[RPBE] BiRu4Zr3(0 0 1) surface [P4/mmm]: adsorption energy of intact N2 (RPBE) = -0.59 eV
[a search for surface states (r²SCAN)] InSe [Pnnm]: semilocal-DFT surface bandgap = 1.43 eV
[r²SCAN] RuHf16Zn15O48(0 1 0) surface [P1] (remark: may be polar): surface energy = 1.5 J/m²
[r²SCAN+rVV10] GeAs2O7 [C2]: D_calc = 4.85 g/cm3, energy above the convex hull of competing phases = 18 meV atom⁻¹, atomisation energy per atom = 4.45 eV per atom
[r²SCAN] NbCuO4(1 0 0) surface [P2/c], on: anion: H adsorption energy at an anion site = -1.93 eV
[r²SCAN] TiTh2N3 [Immm], dilute-limit O incorporation: solution energy of O on the N site = -5.24 eV, solution energy of O on the N site at saturation = 0.78 eV, misfit volume of substitutional oxygen on the nitrogen sublattice = -0.7 Å3
[r²SCAN] Ca2PtO2H2S2 [C2/m]: D_calc = 4.24 g/cm3, energy above the convex hull of competing phases = 97 meV atom⁻¹, atomisation energy per atom = 4.59 eV per atom
[r²SCAN] Zn4O3S(1 0 2) surface [I-42m]: ionization potential (IP) = 6.2 eV
[r²SCAN+U] Ba2Fe2O5 [Cccm]: maximum local moment m_max = 3.91 μB, magnetisation μ0M = 0.00 T, ferromagnetic stabilization energy relative to the lowest competing magnetic order = -268.2 meV per magnetic atom; vs measured: BaFeO2.5 (monoclinic vacancy-ordered perovskite, P21/c): ordered moment = 4.2 μB (for Fe, 300 K, neutron powder diffraction)
[r²SCAN] Tb2BaS4(0 0 1) surface [Pnma]: surface energy = 0.7 J/m²
[HSE06, of the electrons alone, at long wavelengths] monoclinic La2SiO5: birefringence δ = 0.036, n = 1.851; vs measured: refractive index = 1.855 (at 589 nm, middle principal value)
[r²SCANh] SnAl8In8Cu16S31 [P1]: E_f = -0.8 eV per atom
[r²SCAN+rVV10] NbCrCoNiO6 [Pna21]: volume per atom = 11 Å3/atom
[r²SCAN+U+rVV10] Cu5O5N [P-1]: E_f = -0.7 eV per atom
[r²SCAN] BaPd [Cmcm]: computed band gap = 0.0 eV
[r²SCAN+U] Mo6Mg3GdO15N [P3m1] (remark: the magnetic order is undecided): magnetic moment per atom = 0.0 μ_B/atom